DFT results

With r2SCAN meta-GGA, we obtain for tetragonal barium manganese palladium arsenide BaMnPdAs$_2$ [I$\bar{4}$m2] a Ba 5d PDOS at E$_F$ (states/eV/Ba atom) of 0.27, a Mn 3d PDOS at E$_F$ (states/eV/Mn atom) of 0.35, a Pd 4d PDOS at E$_F$ (states/eV/Pd atom) of 0.46, an As 4s PDOS at E$_F$ (states/eV/As atom) of 0.016 and an As 4p PDOS at E$_F$ (states/eV/As atom) of 0.52. With r2SCAN meta-GGA, we obtain for hexagonal calcium gold zinc phosphide Ca$_2$AuZn$_2$P$_3$ [P6$_3$/mmc] a formation energy from the elements of -0.89 eV/atom. Calculations on monoclinic rubidium aluminum bromide RbAl$_2$Br$_8$ [C2/m] with r2SCAN+rVV10 yield a V$_{zz}$(Rb) of 1.83 ×10²¹ V/m², a Rb-site field-gradient asymmetry parameter of 0.88, an absolute value of the nuclear quadrupole coupling constant of rubidium of 5.91 MHz, a highest-frequency Rb NQR line of 3.31 MHz, a V$_{zz}$(Al) of 1.66 ×10²¹ V/m² and an Al-site field-gradient asymmetry parameter of 0.12. With r2SCAN meta-GGA, we obtain for orthorhombic Pr-Tl compound Pr$_3$Tl$_5$ [Cmcm] an imaginary part of the interband dielectric function at 3 eV of 16 and an imaginary part of the interband dielectric function at 5 eV of 6.4. Calculations on tetragonal terbium cadmium germanide Tb$_2$CdGe$_2$ [P4/mbm] with r2SCAN meta-GGA yield an avg. Im ε$_{inter}$ for λ from 800 to 2500 nm of 19. Calculations on tetragonal francium lutetium telluride FrLuTe$_4$ [P4/nbm] with r2SCAN+rVV10 yield a V$_{zz}$(Te) of 71.1 ×10²¹ V/m² and a Te-site field-gradient asymmetry parameter of 0.23. Calculations on monoclinic Ni-Pd-Cu compound Ni$_3$Pd$_4$Cu$_2$ [C2/m] with r2SCAN meta-GGA yield a plasma frequency of 5.30 eV, a √⟨v_F²⟩ of 4.31 ×10⁵ m/s, a ρ·λ of 10.0 ×10⁻¹⁶ Ω m², a lowest plasma frequency ω$_p$ of 4.62 eV, a Drude plasma energy (maximum over directions) of 6.06 eV and a ρ$_{0λ}$ along the best axis of 7.07 ×10⁻¹⁶ Ω m². Calculations on ZrTaGaC [P-6m2] with r2SCAN meta-GGA yield a ratio of absorption cross-section to particle volume for a small sphere suspended in water at wavelengths of 400 to 700 nm of 14 μm²/μm³ and a ratio of absorption cross-section to particle volume for a small sphere suspended in water at wavelengths of 700 to 1350 nm of 5.1 μm²/μm³. Calculations on monoclinic PdBa$_6$As$_2$N [P2$_1$/c] with r2SCAN+rVV10 yield a density of states at the Fermi level of 0.082 per eV per atom. Calculations on tetragonal Sc-Mg-Co compound ScMg$_2$Co [P4mm] with r2SCAN meta-GGA yield an imaginary part of the interband dielectric function at 0.5 eV of 51, an imaginary part of the interband dielectric function at 0.75 eV of 46, an imaginary part of the interband dielectric function at 1 eV of 37, an imaginary part of the interband dielectric function at 1.25 eV of 26, an imaginary part of the interband dielectric function at 1.5 eV of 20 and an imaginary part of the interband dielectric function at 2 eV of 16. Calculations on Ag2GaSbTe4 [Fmm2] with r2SCAN+rVV10 yield a C$_{11}$ of 54.4 GPa, a C$_{12}$ of 22.5 GPa, a C$_{13}$ of 23.3 GPa, a C$_{22}$ of 103 GPa, a C$_{23}$ of 38.3 GPa and a C$_{33}$ of 33.3 GPa. Calculations on tetragonal Ba-Au-In compound Ba$_4$AuIn$_2$ [I4/mmm] with r2SCAN meta-GGA yield an absolute value of the nuclear quadrupole coupling constant of indium of 292 MHz and a highest-frequency In NQR line of 48.7 MHz. Calculations on trigonal potassium thallium protactinium iodide KTlPaI$_6$ [P$\bar{3}$1c] with r2SCAN+rVV10 yield a Pa spin moment magnitude (with SOC) of 0.96 Bohr magnetons. With r2SCAN meta-GGA, we obtain for tetragonal niobium arsenide NbAs [I4$_1$md] a shear modulus of elasticity of 97.2 GPa, an elastic modulus of 245 GPa, a Poisson ratio (ν) of 0.26, a crystallographic density D$_x$ of 7.92 g cm⁻³, a bulk modulus of 170 GPa and an A^U of 0.50. As measured, NbAs (I41md) has a density of 7.93 g/cm³ (tetragonal) and a bulk modulus of 180 GPa (tetragonal, high-pressure XRD). Calculations on orthorhombic niobium nickel germanide NbNiGe [Pnma] with r2SCAN meta-GGA yield a plasma frequency of 2.61 eV, a √⟨v_F²⟩ of 2.64 ×10⁵ m/s, a ρ·λ of 19.9 ×10⁻¹⁶ Ω m², a lowest plasma frequency ω$_p$ of 2.12 eV, a Drude plasma energy (maximum over directions) of 3.08 eV and a ρ$_{0λ}$ along the best axis of 14.0 ×10⁻¹⁶ Ω m². Calculations on cubic strontium nickel iron oxide Sr$_4$NiFe$_3$O$_{12}$ [Im$\bar{3}$m] with HSE06 hybrid DFT yield a calculated band-gap energy of 0.00 eV.